First-principles data

GGA-PBE run on LiAuO [Fddd], -2.25% axial strain along [100] at fixed cross-section finished: mean NN distance = 1.986 Å, shortest Au–neighbor distance in the first coordination shell = 2.086 Å, distance from gold to the furthest atom in its first coordination sphere = 2.086 Å
LDA run on Mg2ZnO3 [P-3m1], +1% biaxial strain in the (0001) plane finished: a-axis lattice constant = 2.992 Å, cell length c = 7.182 Å, density ρ = 4.830 g/cc, mean NN distance = 2.093 Å, shortest O–neighbor distance in the first coordination shell = 2.084 Å, distance from oxygen to the furthest atom in its first coordination sphere = 2.121 Å
GGA-PBEsol run on VS₂, sheet, ΔL/L_0 = +3% along the in-plane direction orthogonal to a shortest lattice vector, other dimensions clamped finished: electron work function = 5.50 eV
PBE+rVV10L run on L1₂-ordered Pt₃Ag finished: atomic volume = 15.8 A^3/atom; vs observed: volume = 14.83 Å³/atom (diffraction)